[PET-OMat-S (machine-learned potential)] TiCd (P4/nmm, No. 129): average volume per atom = 19.3 Å3/atom; vs experimental value: volume = 18.88 Å³/atom (diffraction)
[rVV10] ThTe3 (P21/m, No. 11): average volume per atom = 36.5 Å3/atom
[PET-OMAD-S (machine-learned potential)] NbMoB4 (Immm, No. 71): average volume per atom = 8.9 Å3/atom
[PET-OMAD-S (machine-learned potential)] TiNbSi4 (F222, No. 22): average volume per atom = 14.1 Å3/atom
[MACE-MPA-0 (machine-learned potential)] ordered In0.5Ga0.5AlO3 (Cm, No. 8): average volume per atom = 11.3 Å3/atom
[GGA-PBEsol] K2TlBi3S6 (C2/m, No. 12) (remark: doubtful: it relaxed to a cell whose proportions differ from the given one's by over 8%): average volume per atom = 26.4 Å3/atom
[SevenNet-l3i5 (machine-learned potential)] Zn4SSeTe2 (P3m1): average volume per atom = 25.8 Å3/atom
[GGA-PBEsol] zinc-blende AlN: average volume per atom = 10.5 Å3/atom; vs experimental value: AlN (P63mc): volume = 10.43 Å³/atom (diffraction)
[GGA-PBE] HfMoN2 (P-6m2, No. 187): average volume per atom = 12.7 Å3/atom
[PET-MAD-S 1.6 (machine-learned potential)] Mg2Sn (P-62m, No. 189): average volume per atom = 23.0 Å3/atom; vs experimental value: Mg2Sn (Fm-3m): volume = 25.73 Å³/atom (diffraction)
[SevenNet-l3i5 (machine-learned potential)] Pd (Fm-3m): average volume per atom = 15.5 Å3/atom; vs experimental value: volume = 14.75 Å³/atom (diffraction)
[SevenNet-l3i5 (machine-learned potential)] chalcopyrite CdGeAs2 (I-42d): average volume per atom = 26.4 Å3/atom
[GGA-PBEsol] In4B2AsP5 (Cm, No. 8): average volume per atom = 20.3 Å3/atom
[Stillinger-Weber (force field)] ordered ZnSe0.5Te0.25S0.25 (I-42m, No. 121): average volume per atom = 23.5 Å3/atom
[PET-MAD-S 1.6+D3(BJ) (machine-learned potential)] In6Ga6AsP2Sb9 (P1): average volume per atom = 29.2 Å3/atom
[GGA-PBE] ordered In0.5Ga1.5P0.5Sb0.5Bi (Cm, No. 8): average volume per atom = 30.6 Å3/atom
[PET-OMAD-S (machine-learned potential)] ZrSi2N4 (P21/m, No. 11): average volume per atom = 12.4 Å3/atom
[LDA] TiNiCu (I4mm, No. 107): average volume per atom = 12.0 Å3/atom
[LDA] CoNiP2 (Pmma, No. 51): average volume per atom = 11.6 Å3/atom
[GGA-PBEsol] AuGaO3 (Cc): average volume per atom = 11.8 Å3/atom
[PET-MAD-S 1.6 (machine-learned potential)] Al2Ga2Sb3Bi (Pmm2, No. 25): average volume per atom = 29.9 Å3/atom
[LDA] ordered CuIn0.5Al0.5O2 (C2/m, No. 12): average volume per atom = 11.4 Å3/atom
[SevenNet-l3i5 (machine-learned potential)] BaMnCoAs2 (I-4m2): average volume per atom = 20.6 Å3/atom
[GGA-PBEsol] LaEuP2O8 (I-4m2): average volume per atom = 13.1 Å3/atom
[PET-OMat-S (machine-learned potential)] Ge2BiSbTe5 (Cm, No. 8): average volume per atom = 33.3 Å3/atom
[GGA-PBE] ordered ZnGa0.5Al0.5InO4 (C2/m, No. 12): average volume per atom = 11.8 Å3/atom
[r²SCAN] MgZn2Te3 (P3m1, No. 156): average volume per atom = 30.2 Å3/atom
[LDA] NaCl-type LiBr: average volume per atom = 18.8 Å3/atom; vs experimental value: volume = 20.81 Å³/atom (diffraction)
[PET-OMat-S (machine-learned potential)] Sc3B5As8 (Pm, No. 6): average volume per atom = 17.3 Å3/atom
[GGA-PBEsol] CoNiB (Fmmm, No. 69): average volume per atom = 8.4 Å3/atom
[GGA-PBEsol] Ag (Fm-3m): average volume per atom = 16.6 Å3/atom; vs experimental value: volume = 17.05 Å³/atom (293 K, diffraction)
[GGA-PBEsol] wurtzite MgTe (P63mc, No. 186): average volume per atom = 33.4 Å3/atom; vs experimental value: volume = 32.42 Å³/atom (diffraction)